Simulation summary

HSE06 gives Dion–Jacobson NdO7RbTa2 [P4/mmm] (remark: 4f levels left out) a computed E_g of 3.84 eV. Experiment gives NdO7RbTa2 (phase not stated) a band gap of 4.54 eV (powder).
r2SCAN+rVV10 predicts that CsMo3S3 [P63/m] has a computed E_g of 0.00 eV.
PBE gives chalcopyrite As2GeMn a computed E_g of 0.54 eV.
HSE06 gives BiClO5Te2 [P4/mmm] a computed E_g of 1.72 eV.
HSE06 predicts that Se3SrZr [Pnma] has a computed E_g of 0.74 eV.
HSE06 predicts that alpha-CrHO2 [R3m] has a computed E_g of 4.85 eV. Experiment gives CrHO2 (phase not stated) an optical gap of 3.0 eV (n-type inner layer of passive film on Cr, pH 8.5 buffer, photocurrent spectroscopy).
HSE06 gives BrCuS [P21/c] a computed E_g of 0.76 eV.
r2SCAN+rVV10 gives ClOYb [R-3m] a computed E_g of 0.60 eV.
r2SCANh gives O6Ra2TaY [Fm-3m] a computed E_g of 4.91 eV.
r2SCAN gives Pd3Sb4Th3 [I-43d] a computed E_g of 0.95 eV.
HSE06 predicts that CuLaSe2 [P21/c] has a computed E_g of 1.73 eV.
HSE06 predicts that BeF4Tl2 [P-3m1] has a computed E_g of 5.04 eV.
PBE gives BrTl [R-3] a computed E_g of 2.59 eV. When BrTl (Pm-3m) is measured, the band gap is 2.68 eV.
HSE06 gives MgRb2S4Si [Fddd] a computed E_g of 4.07 eV.
DD-r2SCANH with spin-orbit coupling gives AsGaTeZn [Pmn21] a computed E_g of 1.41 eV.
r2SCAN gives GePt2SiSr [I4mm] a computed E_g of 0.00 eV.
r2SCAN predicts that NO3TiV [P-1] (spin-restricted) has a computed E_g of 1.98 eV.
r2SCAN gives Sr2LuAlO5 [Ima2] a computed E_g of 2.80 eV.
HSE06 predicts that Rb3I2Br [Immm] has a computed E_g of 4.92 eV.
r2SCAN gives YTiB4 [Cmmm] a computed E_g of 0.00 eV.
HSE06 gives Cs2CuSbSe4 [Fddd] a computed E_g of 1.47 eV.
rev-vdW-DF2 gives S3SeTh2 [Pmn21] a computed E_g of 0.59 eV.
r2SCAN predicts that B6MoSc2 [R-3m] has a computed E_g of 0.00 eV.
PBE gives BiLa [Pm-3m] a computed E_g of 0.00 eV. When BiLa (NaCl type, Fm-3m) is measured, the band gap is 0 eV (a metal, no gap).